DFT results

formula  symmetry  system  theory  result  experiment
beta-CsBiS$_2$(001) slab  P2$_1$/c, #14  film thickness 10.8 Å  HSE12s  calculated E$_g$^dir 2.577 eV  bulk CsBiS2 (β, CsSbS2 type, P21/c): band gap 1.43 eV
Cu$_2$ZnBr$_4$(101) slab  I$\bar{4}$2m, #121  film thickness 14.9 Å  HSEsol  calculated E$_g$^dir 3.008 eV  -
ZrS2I2  P-1  sheet, 1 layer  HISS  calculated E$_g$^dir 2.785 eV  -
Bi$_2$SSe$_2$  Pnma, #62  -  HSE06  calculated E$_g$^dir 1.667 eV  -
Sc$_2$MoO$_6$  P4$_2$/mnm, #136  -  HSE06  calculated E$_g$^dir 3.157 eV  -
AgIn$_2$AsSe$_2$  I$\bar{4}$m2, #119  -  HSE06  calculated E$_g$^dir 0.572 eV  -
Ga$_2$AlAs$_3$(010) slab  Cc, #9  film thickness 3.5 Å  HISS+SOC  calculated E$_g$^dir 3.151 eV  -
In$_3$PAs$_2$(100) slab  I$\bar{4}$m2, #119  film thickness 4.3 Å  PBEsol  calculated E$_g$^dir 1.480 eV  bulk In3PAs2 (alloy, F-43m): band gap 0.7 eV (0 K, transmission edge and photoluminescence)
CaSb$_2$F$_{12}$  C2, #5  2D sheet, N = 2 layers  HSEsol  calculated E$_g$^dir 7.320 eV  -
LaBr$_3$  -  (0001)-oriented slab, about 11 Å thick, with chlorine in place of the outermost bromine  HSE06  calculated E$_g$^dir 4.539 eV  -
Ag2GeTe3  Cmc21  -  HSE06  calculated E$_g$^dir 0.725 eV; directional harmonic mean hole mass ⟨1/m$_h$*⟩⁻¹ 0.263 mₑ  -
TlAt(001) slab  Fm$\bar{3}$m, #225  film thickness 14.0 Å  HSE06  calculated E$_g$^dir 2.624 eV  -
ordered MoSe$_{0.5}$Te$_{1.5}$  C2/m, #12  -  r2SCAN+rVV10  calculated E$_g$^dir 1.096 eV  -
CsHgBrI$_2$  P2$_1$/m, #11  -  r2SCAN+SOC  calculated E$_g$^dir 2.457 eV  -
orthorhombic perovskite CaTiO$_3$(001) slab  -  film thickness 5.3 Å  HSEsol  calculated E$_g$^dir 4.598 eV  bulk CaTiO3 (orthorhombic perovskite, Pnma): smallest direct gap 3.5 eV (Gamma-Gamma, approximate)
Cu$_2$SnS$_3$(110) slab  Cmc2$_1$, #36  film thickness 11.4 Å  LDA  calculated E$_g$^dir 0.306 eV  -
Rh2O3(II)-type Ga$_2$O$_3$  -  -  GW (G0W0@r2SCAN)  calculated E$_g$^dir 4.762 eV  Ga2O3 (β, C2/m): smallest direct gap 4.9 eV (ARPES)
CsLiCu$_2$Br$_4$(010) slab  I222, #23  film thickness 12.5 Å  r2SCAN  calculated E$_g$^dir 2.824 eV  -
LuAgTe$_2$(100) slab  P$\bar{4}$2$_1$m, #113  film thickness 3.4 Å  r2SCAN+SOC  calculated E$_g$^dir 1.133 eV  -
W$_3$Mo$_2$S$_7$Se$_3$  Cm, #8  2D sheet, 1 ML  HISS+SOC  calculated E$_g$^dir 1.941 eV; directional harmonic mean hole mass ⟨1/m$_h$*⟩⁻¹ 0.343 mₑ  -
Cu$_2$GeO$_3$  Cc, #9  -  HSE06  calculated E$_g$^dir 1.766 eV  -
Sr$_2$ZnO$_3$(001) slab  C2/c, #15  film thickness 17.7 Å  HSE12s  calculated E$_g$^dir 3.856 eV  -
ordered Sc$_{0.75}$In$_{0.25}$N(010) slab  Pmmn, #59  film thickness 11.3 Å  HSE06  calculated E$_g$^dir 1.983 eV  -
In$_2$AlAs$_3$(10$\bar{1}$0) slab  P6$_3$mc, #186  film thickness 7.3 Å  LDA  calculated E$_g$^dir 1.046 eV  -
Mg$_2$ZnO$_3$  -  (001)-oriented slab, ~13 Å thick ({100} of the parent cubic lattice)  HSE06  calculated E$_g$^dir 4.167 eV  -
Ga$_2$AlBAs$_4$(11$\bar{2}$0) slab  R3m, #160  film thickness 9.6 Å  sX-LDA  calculated E$_g$^dir 1.210 eV  -
Ba2CdP2  Cmc21  (100) surface, 8.9 Å film  HSE06  calculated E$_g$^dir 1.174 eV  -
Rb$_2$PdBr$_4$Cl$_2$  I4/mmm, #139  -  TASK  calculated E$_g$^dir 1.246 eV  -
Bi3InSb2Te9  Cm  sheet, 2 layers  r2SCAN+D3(BJ)  calculated E$_g$^dir 0.710 eV  -
In$_4$NP$_3$(11$\bar{2}$0) slab  P3m1, #156  film thickness 6.0 Å  HISS  calculated E$_g$^dir 2.053 eV  -
ordered In$_{0.2}$Ga$_{0.8}$P(11$\bar{2}$0) slab  R3m, #160  film thickness 3.9 Å  LDA  calculated E$_g$^dir 1.992 eV  -
ScBi$_3$O$_6$  P2$_1$/c, #14  -  HSE12s  calculated E$_g$^dir 3.563 eV  -